DFT results

crystal & symmetry & case & theory & result & lab value \\
\hline
orthorhombic lutetium oxide (Lu$_2$O$_3$) & No. 60 & - & r2SCAN meta-GGA & average volume per atom 13 A^3/atom & Lu2O3 (I213): volume 14.02 Å³/atom (diffraction) \\
tetragonal barium lead chloride (BaPbCl$_4$) & No. 123 & - & a learned potential, harmonic, on a structure that the potential relaxed and DFT didn't & lowest zone-center optical phonon frequency (MLIP, imaginary shown as negative) 14 cm-1; maximum phonon frequency at Γ from a machine-learned interatomic potential (no NAC) 210 cm-1; lowest phonon frequency at cell-doubling wavevectors from a machine-learning potential (negative if imaginary) 8 cm-1; MLIP minimum phonon frequency ω$_{min}$ (negative if imaginary, otherwise 0) 0 cm-1; upper limit of the phonon spectrum predicted by an ML potential 222 cm-1; ⟨ω$_{ph}$⟩ (ML potential) 118 cm-1 & - \\
monoclinic silver platinum oxide (Ag$_2$PtO$_3$) & No. 12 & - & HSE06 hybrid DFT & total magnetic moment per atom 0.0 μB per atom & - \\
cubic tantalum nitride (Ta$_3$N$_4$) & No. 221 & - & r2SCAN, for the best-conducting or the mean polarisation & energy of the lowest-lying plasmon mode for the most conducting or the mean polarization 2.11 eV & - \\
Ta4WTe2 & I4/mmm & - & r2SCAN+rVV10 & total magnetic moment per atom 0.0 μB per atom & - \\
RaSrSb & I4/mmm & - & anisotropic Eliashberg theory in PBEsol & T$_c$ (aniso. Eliashberg) 0.0 K & - \\
orthorhombic strontium silver oxide (Sr$_2$AgO$_3$) & No. 71 & - & r2SCAN+rVV10 & ΔH$_f$ -2.2 eV atom⁻¹ & - \\
rhombohedral KNbO3 & R3m & - & r2SCAN, static, by perturbation theory & static Kurtz–Perry effective NLO coefficient d$_{KP}$ 16.68 pm/V; maximum static SHG coefficient for parallel polarizations 21.51 pm/V & - \\
trigonal Ca$_2$SnAsBr$_5$ & No. 156 & - & r2SCAN+rVV10 & theoretical density 3.88 g/cm^3; cohesion energy 3.68 eV atom⁻¹ & - \\
hexagonal strontium beryllium germanide (SrBeGe) & No. 194 & - & r2SCAN meta-GGA & theoretical density 4.25 g/cm^3; cohesion energy 3.61 eV atom⁻¹; density of states at the Fermi level 0.203 per eV per atom & - \\
monoclinic cesium palladium antimonide (CsPd$_2$Sb$_2$) & No. 12 & - & r2SCAN meta-GGA & total magnetic moment per atom 0.0 μB per atom & - \\
rhombohedral rubidium tin oxide (Rb$_2$Sn$_2$O$_3$) & No. 166 & - & HSE06 hybrid DFT & calculated minimum direct band gap 1.65 eV & - \\
Ba2PtCuP2 & Pmm2 & - & DFT (PBEsol) & ΔH$_f$ -0.9 eV atom⁻¹ & - \\
monoclinic Al$_2$Ge$_2$O$_7$ & No. 12 & - & r2SCAN meta-GGA & electron effective mass 0.37 m_e & - \\
monoclinic CaSeBr & No. 14 & - & HSE06 hybrid DFT & calculated minimum direct band gap 2.07 eV & - \\
hexagonal NbHSe$_2$ & No. 194 & - & optB86b-vdW & ΔH$_f$ -0.8 eV atom⁻¹ & - \\
Mg3Rh5 & Im-3m & - & r2SCAN meta-GGA & average volume per atom 14 A^3/atom & - \\
Ra2CaCl6 & Immm & - & r2SCAN+rVV10 & average volume per atom 31 A^3/atom & - \\
monoclinic Hg$_3$BrF$_5$ & No. 8 & - & HSE06 hybrid DFT & calculated minimum direct band gap 1.79 eV & - \\
CaZn4O5 & I-4 & - & HSE06 hybrid DFT & average volume per atom 13 A^3/atom & - \\
tetragonal sodium thallium copper iodide (NaTl$_2$CuI$_4$) & No. 121 & spin-unpolarized & r2SCAN+rVV10 & ΔH$_f$ -0.7 eV atom⁻¹ & - \\
trigonal Ba$_6$CdSn$_3$Nb$_2$O$_{18}$ & No. 164 & - & HSE06 hybrid DFT & calculated minimum direct band gap 3.91 eV; calculated E$_g$ (with SOC) 3.91 eV & - \\
tetragonal niobium chromium germanide (Nb$_4$CrGe$_3$) & No. 140 & - & r2SCAN meta-GGA & square root of the Fermi-surface average of v_F² 2.18 10⁵ m/s & - \\
NaScO2 & R-3m & temperature: 300, grain: 20 & Boltzmann equation in PET-MAD, on a structure that the potential relaxed and DFT didn't & directionally averaged lattice contribution to the thermal conductivity at 300 K (MLFF + BTE) 11.61 W m-1 K-1; largest eigenvalue of the κ$_l$ tensor at 300 K (MLIP + BTE) 14.60 W m-1 K-1; Boltzmann-transport lattice thermal conductivity κ$_l$ along the poorest-conducting direction at 300 K from a machine-learned force field 5.63 W m-1 K-1; anisotropy factor κ$_{lat}$(max)/κ$_{lat}$(min) at T = 300 K from the BTE with MLIP force constants 2.59; MLIP-BTE average κ$_{lat}$ at 300 K with no isotope scattering 11.62 W m-1 K-1; MLIP-predicted mean relative line width of the phonon modes at 300 K from the Peierls-Boltzmann equation 1.8 % & - \\